First-principles data

BIn6N8Sc (P-42m) by GFN1-xTB (tight binding) (remark: without LO-TO splitting) → highest zone-center phonon 695 cm-1
S2Ta, two-dimensional structure, +2% biaxial strain in its plane by DFT (PBEsol) (remark: without LO-TO splitting) → highest zone-center phonon 388 cm-1
lonsdaleite (C) (P63/mmc) by PET-OMat-S (machine-learned potential) (remark: without LO-TO splitting) → highest zone-center phonon 1268 cm-1 [experiment: C (diamond, Fd-3m): highest zone-centre phonon 1332 cm⁻¹ (single crystal, Raman)]
H4K4NiPt (P4/mmm), -3% uniaxial strain along [110] by MACE-MPA-0+D3(BJ) (machine-learned potential) (remark: without LO-TO splitting) → highest zone-center phonon 1953 cm-1
AlCu (R-3m) by PW91 (remark: without LO-TO splitting) → highest zone-center phonon 324 cm-1
As2NbPTa2 (Pm) by SevenNet-l3i5 (machine-learned potential) (remark: without LO-TO splitting) → highest zone-center phonon 317 cm-1
CoNbRu (Imma) by DFT (PBEsol) (remark: without LO-TO splitting) → highest zone-center phonon 342 cm-1
S2W (P63/mmc), +4.5% uniaxial strain along [1-100], other dimensions held by PET-OMat-S+D3(BJ) (machine-learned potential) (remark: without LO-TO splitting) → highest zone-center phonon 426 cm-1 [experiment: S2W (P63/mmc): highest zone-centre phonon 438 cm⁻¹ (at 300 K, by infrared reflectance, on a pressed pellet)]
GeMg2N4Si (Pc), at 5 GPa by DFT (PBEsol) (remark: without LO-TO splitting) → highest zone-center phonon 900 cm-1
CuPt-ordered InGaP2 (R3m), +2% biaxial strain in the (0001) plane by DFT (PBE) (remark: without LO-TO splitting) → highest zone-center phonon 332 cm-1 [experiment: unstrained InGaP2 (alloy, F-43m): highest zone-centre phonon 372 cm⁻¹ (infrared transmission)]
Hg2SSe (P3m1) by PET-OMAD-S+D3(BJ) (machine-learned potential) (remark: without LO-TO splitting) → highest zone-center phonon 280 cm-1
A15 V3Si (Pm-3n), at 8 GPa by r2SCAN meta-GGA (remark: without LO-TO splitting) → highest zone-center phonon 374 cm-1
CuPt-ordered InGaAs2 (R3m) by DFT (PBE) (remark: without LO-TO splitting) → highest zone-center phonon 235 cm-1
HgMg2Te3 (Imm2) by PET-OMat-S (machine-learned potential) (remark: without LO-TO splitting) → highest zone-center phonon 242 cm-1
PY (Fm-3m) by DFT (PBEsol) (remark: without LO-TO splitting) → highest zone-center phonon 257 cm-1
Bi2Th (P4/nmm), at 4 GPa by PET-OMat-S (machine-learned potential) (remark: without LO-TO splitting) → highest zone-center phonon 121 cm-1
zinc-blende GaSb, +1% uniaxial strain along [110] by DFT (PBE) (remark: without LO-TO splitting) → highest zone-center phonon 209 cm-1 [experiment: GaSb (F-43m): highest zone-centre phonon 226 cm⁻¹ (by Raman scattering, on a bulk sample)]
Cu2GaInO4 (P-3m1) by DFT (PBEsol) (remark: without LO-TO splitting) → highest zone-center phonon 724 cm-1
MoSe4W, two-dimensional structure, +1% biaxial strain in its plane by GFN1-xTB (tight binding) (remark: without LO-TO splitting) → highest zone-center phonon 304 cm-1
CaF2-type NiSi2, +0.75% shear strain between [001] and [110] by DFT-LDA (remark: without LO-TO splitting) → highest zone-center phonon 338 cm-1
OSn (Pmn21), +1% uniaxial strain along [001], other dimensions held by PBEsol+D3(BJ) (remark: doubtful: it relaxed to a cell whose proportions differ from the given one's by over 8%; without LO-TO splitting) → highest zone-center phonon 457 cm-1
NbSe2, two-dimensional structure by GFN1-xTB (tight binding) (remark: without LO-TO splitting) → highest zone-center phonon 266 cm-1
O2Ti (P3221), +1.6% biaxial strain in the (0001) plane by DFT (PBEsol) (remark: without LO-TO splitting) → highest zone-center phonon 964 cm-1 [experiment: unstrained O2Ti (rutile, P42/mnm): highest zone-centre phonon 826 cm⁻¹ (single crystal, B2g mode)]
PbCaV2O6 (P4/mmm) by SevenNet-0 (machine-learned potential) (remark: without LO-TO splitting) → highest zone-center phonon 597 cm-1